Computed values

| crystal | space group | system | method | remark | result | measured |
|---|---|---|---|---|---|---|
| Ni$_2$Cl$_3$Br | C2/m, monoclinic | +1% biaxial strain in the (001) plane | rev-vdW-DF2 | - | direction-averaged hole mass m$_h$ (harmonic mean) 1.095 m0; maximum local spin moment 1.428 μ_B; energy relative to the unstrained structure 1.124 meV/atom; mean biaxial stress (tension positive) 1.101 GPa | - |
| Li2PdH2 | I4/mmm | - | vdW-DF-C09 | - | formation enthalpy -0.48 eV atom⁻¹ | - |
| CsCl-type potassium iodide | - | - | GW (G0W0 from PBE) | - | calculated bandgap energy 5.23 eV | KI (B1 (NaCl-type), Fm-3m): band gap 6.2 eV |
| TaMo | R-3m | - | SCAN | - | density of states within about 0.2 eV of the Fermi energy 0.891 states/eV per atom | - |
| Sn$_2$STe | P4/mmm, tetragonal | - | SevenNet-l3i5 (machine-learned potential) | - | V/N 28.8 Å3/atom | - |
| Hf3TiN4 | Cmmm | - | r²SCAN+D3(BJ)-ATM | - | Debye temperature (elastic) 564.8 K | - |
| TaNb4C5 | R-3m | - | PET-OMAD-S (machine-learned potential) | - | formation enthalpy -0.64 eV atom⁻¹ | - |
| AlScN$_2$ | Pna2$_1$, orthorhombic | at 9 GPa | PET-MAD-S 1.6 (machine-learned potential) | - | ΔH relative to P4/mmm 10.46 meV/atom | - |
| MoTaSe$_3$Te | - | 2D form | rSCAN | - | calculated bandgap energy 0.00 eV | - |
| In3Ga3P5As | P3m1 | +4.5% shear strain between [1-100] and [0001] | PBE0@PBE | - | calculated E$_g$ (direct) 1.336 eV | - |
| sinoite (disilicon dinitride oxide) | - | - | PET-OMAD-S (machine-learned potential) | - | V/N 12.0 Å3/atom | volume 11.81 Å³/atom (diffraction) |
| gray tin (tin) | - | - | optB88-vdW | without LO-TO splitting | top zone-centre optical mode 170 cm⁻¹ | Sn (alpha-Sn, diamond structure, Fd-3m): highest zone-centre phonon 197 cm⁻¹ (film, Raman spectroscopy) |